* NaAu2 [No. 227], P = 10 GPa: PBEsol volume 18.4 Å³ per atom [lab value: NaAu2 (Fd-3m) at ambient pressure: volume = 20.16 Å³/atom (diffraction)]
* RbYCr2O6 [No. 123]: PBEsol net moment 0.40 μB per atom